Simulation summary

Calculations on InN [F-43m] with PET-MAD-S 1.6 (machine-learned potential) yield a volume of 15.6 Å³/atom. In experiments on InN (P63mc), the volume is 15.39 Å³/atom (diffraction).
With PBE+U, we obtain for Sr3AgVO6 [R-3c] a lattice constant a of 9.613 Å and a lattice constant c of 11.86 Å.
With GGA-PBEsol, we obtain for TiSiN₂O [Cc, #9] ((010) plane strained biaxially by -1.2%) a calculated band gap of 2.55 eV.
With GGA-PBEsol, we obtain for ZrWO₅ [Pm, #6] ((100) plane strained biaxially by -1.5%) a lattice constant a of 3.904 Å, a lattice constant b of 3.724 Å, a lattice constant c of 6.457 Å, a density of 6.330 g/cm³, a mean distance to the nearest neighbour of 1.881 Å and a shortest distance from O to its first shell of neighbours of 1.778 Å.
Calculations on SrMnSbF [P4/nmm] with r²SCAN yield a calculated band gap of 0.88 eV.
With GGA-PBEsol, we obtain for Ti₄CN [I-4m2, #119] ((001) plane strained biaxially by -0.5%) a lattice constant a of 4.137 Å, a lattice constant c of 8.826 Å, a density of 4.782 g/cm³, a mean distance to the nearest neighbour of 2.060 Å, a shortest distance from Ti to its first shell of neighbours of 2.049 Å and a longest distance from Ti to its first shell of neighbours of 2.074 Å.
With PW91, we obtain for tetragonal ZrOS [P4/nmm] (+2% uniaxial strain along [110]) a mean electron effective mass of 0.43 m_e.
With r²SCAN, we obtain for NaNbO₃ [Pm-3m, #221] a volume of 12.3 Å³/atom. In the lab, it shows a volume of 12.24 Å³/atom (diffraction).
With vdW-DF-cx, we obtain for Sr2GaSbO6 [P4/mcc] (remark: doubtful: it includes the strain energy of another functional's geometry) a formation energy of -2.37 eV/atom.
Calculations on Y₃TiO₆ [P-62m, #189] ((0001)-plane biaxial strain: +2.25%, cell clamped out of plane) with r²SCAN yield a net magnetic moment of 0.08 μB/atom.
Calculations on hexagonal ZnS with GGA-PBEsol yield a volume of 19.2 Å³/atom. In the lab, it shows a volume of 19.81 Å³/atom (diffraction).
Calculations on Ag₃Au₂InSn₂ [Pm, #6] (uniaxial strain ∥ [001]: -2.4%) with GGA-PBEsol yield a volume of 19.9 Å³/atom.